When Ta3TiCN3 (space group P4mm) is calculated with DFT-LDA, the average DOS within approximately ±0.2 eV of the Fermi level is 0.397 states/eV per atom.
When TiVCu2Ge4 (space group P4mm) is calculated with OFR2, the average DOS within approximately ±0.2 eV of the Fermi level is 0.294 states/eV per atom.
When In (space group I4/mmm) (+2% uniaxial strain along [001], other dimensions held) is calculated with DFT-LDA, the average DOS within approximately ±0.2 eV of the Fermi level is 0.441 states/eV per atom, the ⟨vF⟩ is 14.79 10⁵ m/s, the polarization-averaged intraband plasma energy is 10.03 eV, the free-carrier plasma energy in the ab plane is 10.00 eV, the ωp ∥ c is 10.10 eV and the direction-averaged ρλ is 7.708 10⁻¹⁶ Ω m². Measurements on unstrained In (I4/mmm) find a plasma energy of 10.9 eV (unrestricted Drude plus two-Lorentz fit).
When tetragonal V2Ru3Zn (space group P4/mmm) is calculated with OFR2, the average DOS within approximately ±0.2 eV of the Fermi level is 0.642 states/eV per atom.
When cubic Hf2VPt (space group Fm-3m) is calculated with r2SCAN+D3(BJ), the average DOS within approximately ±0.2 eV of the Fermi level is 0.906 states/eV per atom, the ⟨vF⟩ is 3.030 10⁵ m/s, the near-EF spin polarization is -31.50 % and the largest on-site spin moment is 1.739 μB.
When PtZn2Ge (space group P63/mmc) is calculated with r2SCAN+SOC, the average DOS within approximately ±0.2 eV of the Fermi level is 0.166 states/eV per atom.
When hexagonal TiNiSi (space group P-62m) is calculated with r2SCAN meta-GGA, the average DOS within approximately ±0.2 eV of the Fermi level is 0.579 states/eV per atom.
We ran HISS on tetragonal ZrTiNi2Ge4 (space group P4mm) and found that its average DOS within approximately ±0.2 eV of the Fermi level is 0.343 states/eV per atom, its G_Hill is 78.52 GPa, its E_VRH is 198.2 GPa, its C11 is 232.2 GPa, its C12 is 91.63 GPa and its C13 is 98.05 GPa.